DFT results

When lanthanum yttrium oxide in P3m1 is calculated with PBEsol, the frequency of the lowest Γ-point optical mode (negative values denote imaginary frequencies) is 119.6 cm^-1, the direction-averaged lattice contribution to the thermal conductivity at 300 K is 4.951 W m⁻¹ K⁻¹, the κ$_{lat}$ ⊥ c at 300 K is 4.895 W m⁻¹ K⁻¹, the phonon thermal conductivity along the c-axis at 300 K is 5.063 W m⁻¹ K⁻¹ and the Tr(κ$_{L}$)/3 at 300 K with zero isotopic mass variance is 4.952 W m⁻¹ K⁻¹.
We ran PBEsol on Ru4Al3Si in Im-3m and found that its polycrystalline longitudinal elastic wave velocity v$_{l}$ is 6.984 km/s, its polycrystalline transverse sound velocity is 3.871 km/s and its θ$_{D}$ from the mean sound velocity is 547.8 K.
We ran PET-OMAD-S (machine-learned potential) on Mg2AgAu in P4/mmm and found that its atomic volume is 17.4 Å^3/atom.
We ran RPBE on lead fluoride in Fm$\bar{3}$m and found that its atomic volume is 18.8 Å^3/atom. Experiment gives it a volume of 17.38 Å³/atom (diffraction).
We ran GW (G0W0@PBE) on rock-salt AgBr in Fm-3m (at 2 GPa) and found that its calculated bandgap is 1.73 eV. Measurements on AgBr (Fm-3m) at ambient pressure find a band gap of 2.68 eV (4.2 K, analysis of the indirect optical absorption edge).
When Zr2N2S in P-3m1 (+1.5% biaxial strain in the (0001) plane) is calculated with PBEsol, the unit cell dimension a is 3.646 Å, the c is 6.293 Å, the D$_{calc}$ is 5.560 g/cc, the average nearest-neighbor distance ⟨d$_{NN}$⟩ is 2.274 Å, the shortest center-to-vertex distance in the S coordination polyhedron is 2.811 Å and the maximum distance from S to its first-shell neighbors is 3.111 Å. Experiment gives unstrained Zr2N2S (P-3m1) a = 3.605, c = 6.421 Å (powder, diffraction).
We ran PBEsol on Al2 B1 P3 in I$\bar{4}$m2 (uniaxially strained by +0.5% along [100]) and found that its atomic volume is 17.3 Å^3/atom.
When yttrium nickel borocarbide in I4/mmm is calculated with LDA, the mean density of states in a window of roughly ±0.2 eV centred on E$_{F}$ is 0.447 states/eV per atom.